First-principles data

compound & symmetry & experiment & method & Vickers hardness (empirical estimate) [GPa] & longitudinal speed of sound in a polycrystal [km/s] & transverse speed of sound in a polycrystal [km/s] & elastic Debye temperature [K] \\
\hline
zinc-blende indium antimonide & - & Knoop hardness 223 kgf/mm² (zincblende, 300 K), longitudinal speed of sound 3.7 km/s, transverse speed of sound 1.91 km/s (293 K), Debye temperature 200 K (zincblende, 0 K) & r2SCAN+rVV10 & 3.374 & 3.630 & 1.989 & 202.3 \\
zinc-blende gallium arsenide & - & microindentation hardness 7.5 GPa, longitudinal speed of sound 5.24 km/s, transverse speed of sound 3.35 km/s (single crystal, 300 K, piezoelectrically active shear mode), Debye temperature 344 K (0 K) & GFN1-xTB (tight binding) & 4.505 & 4.374 & 2.445 & 280.7 \\
zinc-blende gallium antimonide & - & Knoop hardness 4.5 GPa, longitudinal speed of sound 4.3 km/s, transverse speed of sound 2.52 km/s, Debye temperature 266 K (referred to 0 K) & PET-OMat-S (machine-learned potential) & 4.543 & 4.024 & 2.383 & 252.9 \\
SnGe & F-43m & - & GGA-PBE & 4.375 & 3.992 & 2.336 & 248.4 \\